Simulation summary

[PET-OMAD-S (machine-learned potential)] Mg6LuSc (P-6m2, #187) (remark: without LO-TO splitting): ω_max(Γ) = 251 cm^-1
[MACE-MPA-0 (machine-learned potential)] GaAl2P3 (P3m1, #156) (remark: without LO-TO splitting): ω_max(Γ) = 436 cm^-1
[PET-OMat-S+D3(BJ) (machine-learned potential)] ordered InTe0.5Se0.5 (R3m, #160) (remark: without LO-TO splitting): ω_max(Γ) = 208 cm^-1
[revPBE] alpha-Ti (remark: without LO-TO splitting): ω_max(Γ) = 176 cm^-1
[PBE] Mg2CdZnO4 (P4/mmm, #123), -1% (100) biaxial strain (remark: without LO-TO splitting): ω_max(Γ) = 569 cm^-1
[PBEsol] TiSe (P63/mmc), +2.4% biaxial strain in the (0001) plane, other dimensions held (remark: without LO-TO splitting): ω_max(Γ) = 249 cm^-1
[Stillinger-Weber (force field)] wurtzite ZnSe (P63mc), +2.4% biaxial strain in the (10-10) plane (remark: without LO-TO splitting): ω_max(Γ) = 330 cm^-1 [experiment: unstrained ZnSe (zincblende, F-43m): highest zone-centre phonon 207 cm⁻¹ (Raman scattering)]
[r2SCAN+D3(BJ)-ATM] Sr2HfSiO6 (Fm-3m, #225) (remark: without LO-TO splitting): ω_max(Γ) = 870 cm^-1
[PBE] TaZrC2 (R-3m, #166) (remark: without LO-TO splitting): ω_max(Γ) = 684 cm^-1
[PET-OMAD-S+D3(BJ) (machine-learned potential)] Sn3N4 (I-43d) (remark: without LO-TO splitting): ω_max(Γ) = 703 cm^-1
[PBEsol] GaNbC2 (P6_3mc, #186) (remark: without LO-TO splitting): ω_max(Γ) = 777 cm^-1
[PET-OMAD-S (machine-learned potential)] LuHgAlC2 (P-4m2, #115) (remark: without LO-TO splitting): ω_max(Γ) = 531 cm^-1
[MACE-MPA-0 (machine-learned potential)] HgMg2S3 (P6_3mc, #186) (remark: without LO-TO splitting): ω_max(Γ) = 362 cm^-1
[r2SCAN+D3(BJ)] Sn2GeSe6 (P-31m, #162), +2.4% (0001) biaxial strain (remark: without LO-TO splitting): ω_max(Γ) = 257 cm^-1
[PBEsol] ZrGe3O8 (Cmmm, #65) (remark: without LO-TO splitting): ω_max(Γ) = 815 cm^-1
[PET-OMat-S (machine-learned potential)] SnBi2Se4 (I-4m2, #119) (remark: without LO-TO splitting): ω_max(Γ) = 135 cm^-1